Computed values

We ran HSEsol on orthorhombic Cu1 K2 P1 (space group Cmcm, orthorhombic) and found that its theoretical energy band gap is 1.8 eV.

When triclinic Fe5 O12 Ti3 (space group P1, triclinic) is calculated with r²SCAN, the E_form is -2.3 eV per atom.

When hexagonal Cs2 Na1 Sb1 (space group P6_3/mmc, hexagonal) is calculated with r²SCANh, the magnetic moment per atom is 0.0 Bohr magnetons per atom.

We ran r²SCAN on monoclinic Ba2 O11 Rb2 Sr2 W2 (space group C2, monoclinic) and found that its E_form is -2.7 eV per atom.

We ran r²SCAN on ilmenite AgSbO3 (space group R-3) and found that its density is 6.67 g/cm³, its ΔE vs. competing phases is 19 meV/atom and its cohesive energy per atom is 3.92 eV per atom.

When CsRbAt2 (space group I41/amd) is calculated with derived from r²SCAN and from the RPA on the volume (on PBEsol's orbitals), the relative shrinkage in the random-phase approximation (RPA) is 5.0 %.

We ran r²SCAN on cubic As6 Ca4 Pd7 (space group Im-3m, cubic) and found that its theoretical energy band gap is 0.0 eV.

We ran r²SCAN on monoclinic CuF2 (space group P21/c) and found that its atomic volume is 11 A^3/atom. When it is measured, the volume is 11.57 Å³/atom (diffraction).

We ran r²SCAN+rVV10 on tetragonal Br1 Cl3 Cs1 (space group I4/mmm, tetragonal) and found that its E_form is -1.1 eV per atom.

When KMn2HS2 (space group P4/mmm) is calculated with r²SCAN, the atomic volume is 18 A^3/atom.

When tetragonal La2 Mn3 O3 P3 Y1 (space group P4/nmm, tetragonal) is calculated with r²SCAN, the density is 5.31 g/cm³, the ΔE vs. competing phases is 6 meV/atom and the cohesive energy per atom is 5.58 eV per atom.

We ran r²SCAN+U on triclinic F5 Fe1 Pt1 (space group P-1, triclinic) and found that its atomic volume is 14 A^3/atom.

We ran r²SCAN on B2 CuBe and found that its density is 6.31 g/cm³, its ΔE vs. competing phases is -2 meV/atom, its cohesive energy per atom is 3.96 eV per atom and its density of states at the Fermi level is 0.23 per eV per atom.

When FeGaF6 (space group Imma) is calculated with PBE+U, the magnetic moment per atom is 0.0 Bohr magnetons per atom.

When rhombohedral actinium oxychloride (space group R-3m, rhombohedral) is calculated with r²SCAN+rVV10, the E_form is -3.4 eV per atom.

We ran r²SCAN on cubic Cs2 F6 Li1 Lu1 (space group Fm-3m, cubic) and found that its theoretical energy band gap is 7.6 eV.

We ran r²SCAN on tetragonal N2 Ni1 Ra2 (space group I4/mmm, tetragonal) and found that its density is 7.70 g/cm³, its ΔE vs. competing phases is -51 meV/atom and its cohesive energy per atom is 3.90 eV per atom.

When tetragonal F8 Ti1 V1 (space group P4/mmm, tetragonal) (element: V) is calculated with PBEsol+U+V (U and V by linear response), the largest magnetic moment on any atom calculated with PBEsol+U+V is 0.75 μ_B.

When rhombohedral Li1 Sb1 Se2 (space group R-3m, rhombohedral) is calculated with r²SCAN, the atomic volume is 23 A^3/atom.

When tetragonal Ag1 Bi1 O1 S1 (space group P4/nmm, tetragonal) is calculated with HSE06, the theoretical direct band gap is 1.76 eV.

When Tl2SrSnTe4 (space group I-42m) is calculated with r²SCAN+rVV10, the E_form is -0.7 eV per atom.

We ran r²SCAN on MgHf4S5 (space group P63/mmc) and found that its E_form is -1.6 eV per atom.

When orthorhombic lithium carbonate (space group Cmc2_1, orthorhombic) is calculated with HSE06, the theoretical direct band gap is 7.52 eV, the density is 2.15 g/cm³ and the ΔE vs. competing phases is 29 meV/atom. Measurements on Li2CO3 (C2/c) find an optical gap of 7.5 eV (roughly, between 7.1 and 7.6 eV by the onset's assumed shape, at 295 K, by reflection electron energy loss spectroscopy) and a density of 2.11 g/cm³ (273 K).

We ran r²SCAN on LiCdP (space group Pnma) and found that its magnetic moment per atom is 0.0 Bohr magnetons per atom.